Calculated properties

SrRuNO<sub>2</sub> (space group P4/mmm); r2SCAN; magnetization M 0.17 Bohr magnetons per atom
GaAlSe<sub>3</sub> (gallium aluminum selenide) (space group C2/m), at 1 GPa; PBE; computed E<sub>gap</sub> 0.21 eV
NaO (space group P-62m); r2SCAN; harmonic mean of the directional hole effective masses 2.674 mₑ
sodium nitrite (NaNO<sub>2</sub>) (space group Imm2), +0.8% uniaxial strain parallel to [001]; BLYP+D3(BJ); softest optical mode frequency at q = 0 (negative if unstable) 150.0 cm-1
Au2Ag3In5Bi2 (space group Cm); PBEsol; density 10.22 g/cm3; nearest-neighbor distance averaged over all atoms 2.832 Å; lattice parameter along the a axis 11.52 Å; unit-cell edge length b 4.246 Å; unit-cell edge length c 12.32 Å; β (conventional cell) 112.7 deg
HfPtSi (space group F-43m), +2% biaxial strain in the (110) plane, other dimensions held; PBE (remark: without LO-TO splitting); highest-frequency Γ mode without LO–TO splitting 242 cm-1
CuAu-ordered GaInSb<sub>2</sub>; PBE; volume 33.2 Å^3/atom
Ti<sub>2</sub>TaMoSi<sub>4</sub> (titanium tantalum molybdenum silicide) (space group Pmm2); r2SCAN; E<sub>form</sub> -0.35 eV per atom
NiSnSe (nickel tin selenide) (space group P2<sub>1</sub>3), -3% biaxial strain parallel to (111), zero out-of-plane strain; PBE; near-Fermi-level density of states (DOS, window half-width ≈ 0.4 eV) 0.321 states/eV per atom; average in-plane stress (tensile positive) -7.312 GPa
Hf2Ti3Mo3N8 (space group Pm), +1% uniaxial strain along [001]; PBE; volume 10.6 Å^3/atom
SnGeSe<sub>2</sub>, 2D form, in-plane ε<sub>xx</sub> = ε<sub>yy</sub> = +1.5%; r²SCAN+rVV10; elastic strain energy 2.780 meV per atom; avg. in-plane σ<sub>2D</sub> (tension > 0) 1.355 N/m
WMo intermetallic (space group R-3m); TPSS (remark: doubtful: it includes the strain energy of another functional's geometry); total energy with respect to the CsCl structure type 427.0 meV per atom
GeSi<sub>2</sub>N<sub>4</sub> (space group Pm), +1.5% uniaxial strain parallel to [010]; r2SCAN; computed smallest valence-to-conduction band gap at the same k-point 4.265 eV
Cs<sub>2</sub>SnBr<sub>4</sub>Cl<sub>2</sub> (space group I4/mmm); GW (G₀W₀@PBE); computed E<sub>gap</sub> 3.60 eV
ScGa<sub>2</sub>In<sub>3</sub>N<sub>6</sub> (scandium gallium indium nitride) (space group C2/m), +3% uniaxial strain parallel to [001]; mBJ; harmonic mean of the directional hole effective masses 0.724 mₑ
CoPt3GeSi3 (space group Pm); PBE; volume 14.7 Å^3/atom
W<sub>3</sub>MoS<sub>8</sub> (tungsten molybdenum sulfide) (space group Imm2), uniaxial strain ∥ [100]: +2%, transverse dimensions constant; vdW-DF-cx (remark: doubtful); electron effective mass 0.56 mₑ
In<sub>2</sub>As<sub>4</sub>N<sub>3</sub>Sb<sub>3</sub> (space group P3m1); LDA; near-Fermi-level density of states (DOS, window half-width ≈ 0.4 eV) 0.421 states/eV per atom
Zr<sub>2</sub>SSe<sub>3</sub>, 2D form; r²SCAN+rVV10; CBM depth below vacuum 5.17 eV
CdZnF<sub>4</sub> (cadmium zinc fluoride), 2D form; PBEsol; ionization potential (IP) 8.73 eV
Ga<sub>5</sub>AlSb<sub>6</sub> (gallium aluminum antimonide) (space group P3m1), ε<sub>biax</sub> = -0.75% in the (11-20) plane; r2SCAN; lattice parameter along the a axis 4.328 Å; unit-cell edge length c 21.06 Å; density 5.346 g/cm3; nearest-neighbor distance averaged over all atoms 2.641 Å; minimum distance from Ga to its nearest neighbors 2.636 Å; longest Ga–neighbour distance in the first coordination sphere 2.656 Å
Ag3In3Bi2 (space group Pm); r2SCAN; volume 24.8 Å^3/atom
Sr<sub>2</sub>ScNbO<sub>6</sub> (strontium scandium niobium oxide) (space group P4/mmm); WC (remark: doubtful: it includes the strain energy of another functional's geometry); energy difference ΔE with respect to the Amm2 ordered configuration 0.671 meV per atom
HfZr3N4 (space group P-6m2); RPBE; volume 12.3 Å^3/atom
CdHg<sub>3</sub>Zn<sub>2</sub>O<sub>6</sub> (cadmium mercury zinc oxide) (space group P3m1), at 12 GPa; PBEsol; volume 13.5 Å^3/atom
WMo<sub>3</sub>S<sub>4</sub>Se<sub>4</sub> (space group Pm); GFN1-xTB (tight binding) (remark: doubtful: it relaxed to a cell whose proportions differ from the given one's by over 8%); computed E<sub>gap</sub> 0.84 eV
InBNP (space group P3m1); PBE+D3(BJ); near-Fermi-level density of states (DOS, window half-width ≈ 0.2 eV) 0.226 states/eV per atom
CSi3 (space group P3m1), +0.5% biaxial strain in the (0001) plane; r²SCAN+rVV10; near-Fermi-level density of states (DOS, window half-width ≈ 0.2 eV) 0.144 states/eV per atom
cadmium bromide (CdBr<sub>2</sub>), 2D form; RPBE; computed smallest valence-to-conduction band gap at the same k-point 3.208 eV
hexagonal zinc selenide; PBEsol; E<sub>form</sub> -0.59 eV per atom; vs expt.: ZnSe (F-43m): formation enthalpy -160 kJ/mol, or -0.85 eV/atom (298 K, thermochemical tables)
RbCaScN<sub>2</sub> (rubidium calcium scandium nitride) (space group P-4m2); PBE (remark: doubtful); harmonic mean of the directional hole effective masses 3.453 mₑ
HfNiGe<sub>5</sub> (hafnium nickel germanide) (space group P4/mmm); PBE; E<sub>form</sub> -0.01 eV per atom